Calculated properties

When the (001) surface of CsI [Fm-3m] (15.6 Å film) is calculated with LDA, the specific surface energy is 0.1 J m⁻². As measured, Pd (Fm-3m) has a work function of 5 eV (polycrystal, outgassed and annealed at high temperature in high vacuum). When the (001) surface of Pd [Fm-3m] (3.9 Å film) is calculated with PBEsol, the vacuum work function is 5.2 eV. When a (101) film of Th2Cu (about 9 Å thick, with Au for the outermost Cu) is calculated with PBEsol, the average nearest-neighbor distance is 2.945 Å, the distance between the outermost atomic planes is 7.241 Å and the distance from a substituted site to the nearest host atom in the film is 2.957 Å. We ran r²SCAN on zirconium titanium nitride (ZrTi2N3) [Immm] and found that its unit-cell edge length a is 3.088 Å, its lattice parameter b is 4.383 Å, its unit-cell edge length c is 9.274 Å, its D_calc is 6.060 g/cc, its average nearest-neighbor distance is 2.136 Å and its closest atom–atom distance is 2.108 Å. When the (010) surface of ordered Hf0.5Ti0.5Si [P2_1/m] (t_film = 9.3 Å) is calculated with PBE, the specific surface energy is 1.8 J m⁻². When the Ir-Au-In compound IrAuIn4 [R-3m] is calculated with PBE, the volume is 23 Å³/atom. We ran LAK on ordered KBa1.5Sr1.5 [R3m] and found that its density of electronic states g(E) within roughly 0.4 eV on either side of the Fermi level is 1.403 states/eV per atom. When the (001) surface of Co-Ru compound CoRu [Cmcm] (t_film = 11.7 Å) is calculated with optB86b-vdW, the vacuum work function is 5.2 eV. When the (001) surface of niobium iridium germanide (NbIrGe) [Pnma] (t_film = 11.2 Å) is calculated with PET-OMAD-S (machine-learned potential), the specific surface energy is 2.5 J m⁻². We ran PBE on the (100) surface of calcium gallium aluminum antimonide (Ca3GaAl2Sb) [Imm2] (t_film = 8.6 Å) and found that its vacuum work function is 3.5 eV. When the (0001) surface of hexagonal LaCl3 [P6_3/m] (t_film = 6.5 Å) is calculated with r²SCAN+D4, the E_vac − E_CBM is 2.8 eV. We ran PBEsol on the (10-10) surface of Rh-Co compound RhCo2 [P-3m1] (t_film = 8.9 Å) and found that its theoretical Eg is 0.0 eV. When Na2GeS3 [Cmc2_1] is calculated with AM05 (remark: doubtful: it includes the strain energy of another functional's geometry), the E_form is -0.8 eV/atom. When ordered MoSSe0.5Te0.5 [P3m1] is calculated with optB86b-vdW, the theoretical gap between the highest occupied and lowest unoccupied levels is 0.052 eV. We ran r²SCAN on the (11-20) surface of GeSi3C3Sn [P3m1] (t_film = 5.0 Å) and found that its specific surface energy is 1.3 J m⁻². When Sn2SiGe7C10 [C2] is calculated with GFN1-xTB (tight binding), the volume is 12 Å³/atom. When ordered Sr0.5Ca0.5Pb3 [P4/mmm] is calculated with PBEsol, the theoretical Eg is 0.0 eV. We ran LDA on NaLaZn3CdP4 [Pm] and found that its directionally averaged hole effective mass (harmonic mean) is 0.259 mₑ. We ran r²SCAN+SOC on a (001) film of magnesium telluride (MgTe) (slab thickness of about 12 Å) and found that its ionization potential (IP) is 5.1 eV. We ran r²SCAN on neutral antisite copper on the gallium sublattice in Cu-Ga-Al compound CuGaAl [F-43m] (24-atom supercell) and found that its average outward displacement of the defect's nearest neighbors is 0.021 Å and its maximum host-atom displacement is 0.070 Å. We ran PBEsol on the (100) surface of chromium niobium oxide (CrNbO4) [I-4m2] (t_film = 5.8 Å) and found that its vacuum work function is 4.4 eV. When W2MoS4Se2 [Cm] is calculated with PBE+D3(BJ), the unit-cell edge length a is 12.43 Å, the lattice parameter b is 3.197 Å, the unit-cell edge length c is 9.626 Å, the D_calc is 7.633 g/cc, the average nearest-neighbor distance is 2.429 Å and the ∠(a, c) of the conventional cell is 121.5 deg. When a neutral Cd-on-Mg antisite in MgCdTe2 [P3m1] (36-atom cell, from the pure elements) is calculated with PBE (remark: doubtful: it includes the strain energy of another functional's geometry), the defect formation energy is 0.9 eV. Measurements on CuZn (Pm-3m) find a volume of 12.77 Å³/atom (diffraction). We ran PBEsol on B2 CuZn and found that its volume is 12 Å³/atom.